Simulation summary

[HSE06+D3(BJ)] tetragonal Pd5 Sn1 Te2 (space group I4/mmm, #139), (001)-plane biaxial strain: +2%: density of states N(E) averaged over approximately EF ± 0.2 eV = 0.365 states/eV per atom
[rev-vdW-DF2] VWZn (space group P3m1): density of states N(E) averaged over approximately EF ± 0.2 eV = 0.786 states/eV per atom, ⟨vF⟩ = 2.992 10⁵ m/s
[r²SCAN] tetragonal Al4 Ge2 La2 Ni1 (space group I4/mmm, #139), ε_biax = +2.4% in the (100) plane, all other strains zero: average nearest-neighbor distance = 2.710 Å, minimum first-shell coordination distance d_min of La = 3.107 Å, longest La–neighbour distance in the first coordination sphere = 3.364 Å
[DFT-LDA] monoclinic Ge3 Mg2 S6 Zn1 (space group P2/m, #10): density of states N(E) averaged over approximately EF ± 0.4 eV = 0.058 states/eV per atom
[SevenNet-0 (machine-learned potential)] monoclinic Al1 As3 B1 Ga1 (space group Cm, #8): mean atomic volume = 19.9 Å³/atom
[GFN1-xTB (tight binding)] rhombohedral Pb2 Se3 (space group R-3c, #167), (0001)-plane biaxial strain: +0.5%: strain-induced change in total energy = 0.396 meV atom⁻¹, average in-plane stress (tensile positive) = 0.332 GPa
[DFT-LDA] orthorhombic Br2 Hg1 (space group Cmc2_1, #36): CBM effective mass = 0.36 m₀
[PET-OMAD-S (machine-learned potential)] triclinic Bi9 S2 Se4 (space group P-1, #2) (remark: without LO-TO splitting): top zone-centre optical mode = 200 cm⁻¹
[GGA-PBEsol] cubic O3 Pb4 S1 (space group P-43m, #215): density of states N(E) averaged over approximately EF ± 0.2 eV = 0.214 states/eV per atom
[mBEEF] tetragonal C1 In1 Sc2 Y1 (space group P4/mmm, #123): mean atomic volume = 20.6 Å³/atom
[rVV10] SnMoS2Se2 (space group Pm): mean atomic volume = 23.6 Å³/atom
[GAM] rhombohedral In4 N1 Sb3 (space group R3m, #160), at a pressure of 1.5 GPa: density of states N(E) averaged over approximately EF ± 0.2 eV = 0.181 states/eV per atom
[v2-sregTM] monoclinic C10H4N4S4 (space group P2_1/c, #14), at a pressure of 4 GPa: calculated bandgap energy = 1.57 eV [experimental value: C10H4N4S4 (P21/c) at ambient pressure: optical gap = 2.61 eV (powder, diffuse reflectance)]
[r²SCAN] tetragonal Ga1 Ni4 Pt4 (space group I4/mmm, #139): density of states N(E) averaged over approximately EF ± 0.2 eV = 0.717 states/eV per atom, spin polarization near EF = -54.15 %, polycrystalline shear modulus in the Voigt-Reuss-Hill approximation = 91.35 GPa, E_VRH = 241.6 GPa, elastic tensor component C11 = 366.0 GPa, elastic tensor component C12 = 133.8 GPa
[HSE] monoclinic ordered ZrTaSi0.25Ge0.75 (space group Pm, #6): mean atomic volume = 18.3 Å³/atom
[PBEsol+DMFT] L21 MnPd2In, ε_biax = +3% in the (001) plane, all other strains zero: largest long-lived d-shell local moment in the paramagnetic state = 4.043 μ_B, max. instantaneous d moment = 4.117 μ_B
[GGA-PBEsol] orthorhombic Al2 O5 Si1 (space group Cmcm, #63), constrained to the Al2TiO5 lattice: CBM effective mass = 0.37 m₀
[BLYP] monoclinic Au6 Co1 In2 (space group C2/m, #12): magnetic moment per atom = 0.18 μ_B/atom
[MACE-MPA-0 (machine-learned potential)] tetragonal Mn1 Pd5 Sb1 (space group P4/mmm, #123): elastic tensor component C44 = 68.58 GPa, Poisson's ratio νH in the Hill approximation = 0.330, polycrystalline longitudinal sound velocity = 4.460 km/s, aggregate shear-wave velocity VS = 2.248 km/s, Debye temperature (elastic) = 291.4 K
[MS-B86bl] cubic Se8 Si1 V4 (space group F-43m, #216): magnetic moment per atom = 0.60 μ_B/atom
[MACE-MPA-0 (machine-learned potential)] hexagonal Cr1 Hf6 Sn2 (space group P-62m, #189), (10-10)-plane biaxial strain: +3.6%: mean atomic volume = 21.6 Å³/atom
[r²SCAN+D3(BJ)] rhombohedral Hf1 I2 O1 (space group R3m, #160), at a pressure of 0.5 GPa: mean atomic volume = 23.5 Å³/atom
[r²SCAN] rhombohedral ordered Cd0.4Zn0.6S0.4Te0.6 (space group R3m, #160), (0001)-plane biaxial strain: +1%: strain-induced change in total energy = 1.503 meV atom⁻¹, average in-plane stress (tensile positive) = 0.967 GPa
[r²SCAN] monoclinic ordered Tl2S0.5Se0.5 (space group C2/m, #12), (010)-plane biaxial strain: -1.6%: calculated bandgap energy = 0.00 eV